Simulation summary

When CaCu2In (Fm-3m) is calculated with PBEsol, the volume is 18 Å³/atom.
When trigonal Sc2InN3 (#164) ((0001) biaxial strain, ε = -3.6%) is calculated with PET-MAD-S 1.6 (machine-learned potential), the volume is 11 Å³/atom.
When cubic MgMn4Sn (#216) is calculated with N12, the volume is 13 Å³/atom.
We ran HSE06 on TiMoN (P4/nmm) and found that its volume is 12 Å³/atom.
When hexagonal RbY2CsS4 (#187) is calculated with HSE06, the volume is 28 Å³/atom.
We ran r2SCAN on monoclinic Li2Ba2ZrS5 (#12) ((001) biaxial strain, ε = -1%) and found that its volume is 23 Å³/atom.
We ran r2SCAN on tetragonal MgZn3O4 (#115) ((001) biaxial strain, ε = +2%) and found that its volume is 12 Å³/atom.
We ran r²SCAN-L on cubic Zr2RuPd (#225) and found that its volume is 18 Å³/atom.
When Cs2S2O5 (P1) is calculated with PBEsol, the volume is 23 Å³/atom.
When GeO2 (I4/m) is calculated with PBEsol, the volume is 11 Å³/atom. In the lab, GeO2 (P42/mnm) shows a volume of 9.20 Å³/atom (diffraction).
We ran rVV10 on cubic RuNiMgGa (#216) and found that its volume is 14 Å³/atom.
When BaPbPtO3 (C2/m) is calculated with r2SCAN, the volume is 17 Å³/atom.